orthorhombic O6Si2Zr [C222, #21], +3.6% (001) biaxial strain, out-of-plane dimension fixed
functional: PBE
remark: doubtful
reciprocal of the direction-averaged inverse hole effective mass: 2.726 m_e

monoclinic Ge3S3Sb2Te3 [Cm, #8], (100) biaxial strain, ε = -1.5%
functional: r2SCAN
unit-cell parameter a: 13.09 Å
unit-cell parameter b: 5.801 Å
lattice parameter c: 8.767 Å
crystal density: 5.096 g/cm3
average nearest-neighbour interatomic distance: 2.564 Å
shortest Te–neighbor distance in the first coordination shell: 2.730 Å

monoclinic IrNi2Si4Ti [Pm, #6]
functional: PW91
atomic volume: 13.2 A^3/atom

monoclinic GaMgN4ScSn [Pm, #6], (100) biaxial strain, ε = +3.6%
functional: PW91
energy relative to the unstrained structure: 23.10 meV atom⁻¹
⟨σ∥⟩ (tension positive): 6.819 GPa

SbScSe2Te, nanosheet
functional: HSE06
remark: doubtful
valence band maximum below the vacuum level: 6.23 eV

tetragonal MnNi6Pd [P4/mmm, #123]
functional: MACE-MPA-0 (machine-learned potential)
elastic stiffness coefficient c44: 118.1 GPa
ν_VRH: 0.292
longitudinal wave velocity of the polycrystalline aggregate: 5.776 km/s
shear sound speed (polycrystalline): 3.128 km/s
θD from elastic constants: 456.8 K

IrNiSi2 [Pmn21]
functional: WC
density of states N(E) averaged over approximately EF ± 0.2 eV: 0.179 states/eV per atom

Cd2ZnTe3 [Cm], +1% uniaxial strain along [001], other dimensions held
functional: HSE06@PBE
calculated Eg: 1.26 eV

gamma-TiAl [P4/mmm]
functional: PBEsol
remark: without LO-TO splitting
highest-frequency Γ mode without LO–TO splitting: 312 cm⁻¹

trigonal Ge7Pb [P3m1, #156], +1% [0001] uniaxial strain
functional: PBE
density of states N(E) averaged over approximately EF ± 0.2 eV: 0.150 states/eV per atom
energy relative to the unstrained structure: 0.828 meV atom⁻¹
axial stress under uniaxial loading (tensile positive): 1.057 GPa

monoclinic Al6Ni2Ti3V [P2/m, #10]
functional: PET-OMat-S (machine-learned potential)
lowest zone-centre optic mode frequency (negative when imaginary): 76.05 cm⁻¹

cubic tungsten(VI) oxide
functional: WC
lowest zone-centre optic mode frequency (negative when imaginary): -244.6 cm⁻¹

GeSb2Se4, nanosheet, uniaxially strained in-plane by -1%, normal to a shortest lattice vector
functional: LDA
remark: doubtful
electron affinity: 4.74 eV

BaPbSn2O6 [P4/mmm], +1% uniaxial strain along [001]
functional: SevenNet-0 (machine-learned potential)
atomic volume: 14.5 A^3/atom

orthorhombic F4FeKNa [Fmm2, #42]
functional: PBEsol
crystal density: 3.113 g/cm3
average nearest-neighbour interatomic distance: 2.120 Å
unit-cell parameter a: 5.846 Å
unit-cell parameter b: 5.849 Å
lattice parameter c: 12.10 Å
⟨d⟩ from the Fe site to its 6 NNs: 2.041 Å

tetragonal MoO6Te [P4/mmm, #123], pressurized to 2.5 GPa
functional: TPSS
density of states N(E) averaged over approximately EF ± 0.2 eV: 0.058 states/eV per atom

tetragonal FeO2Sr [P4/mmm, #123]
functional: WC
net spin moment: 0.73 μB/atom

Cd2SSe, nanosheet
functional: r2SCAN
calculated Eg: 0.67 eV

monoclinic sodium zinc orthosilicate (Na2ZnSiO4) [Pc, #7], +2.4% (001) biaxial strain, out-of-plane dimension fixed
functional: MACE-MPA-0 (machine-learned potential)
energy relative to the unstrained structure: 6.867 meV atom⁻¹
⟨σ∥⟩ (tension positive): 3.321 GPa

tetragonal CrHfN2 [P4/mmm, #123]
functional: r2SCAN
density of states N(E) averaged over approximately EF ± 0.2 eV: 0.310 states/eV per atom
mean Fermi velocity ⟨vF⟩: 6.133 10⁵ m/s
spin polarization near the Fermi level: 38.61 %
GH: 170.8 GPa
Young's modulus (Voigt–Reuss–Hill average): 417.1 GPa
elastic stiffness coefficient c11: 489.1 GPa

CsCl-type ruthenium aluminide, with the lattice vectors of RuGa
functional: r2SCAN
calculated Eg: 0.00 eV
experiment: unstrained RuAl (Pm-3m): band gap 0 eV (metallic, no gap)

B1 silicon carbide
functional: PBE
atomic volume: 8.3 A^3/atom
experiment: SiC (27-layer polytype, R3m): volume 10.34 Å³/atom (diffraction)

hexagonal Sn3Ti5V [P6_3/mcm, #193]
functional: PBE
max. atomic spin moment ms: 0.000 Bohr magnetons

germanium selenide (GeSe), nanosheet, in-plane εxx = εyy = +0.75%
functional: HSEsol
electron affinity: 4.21 eV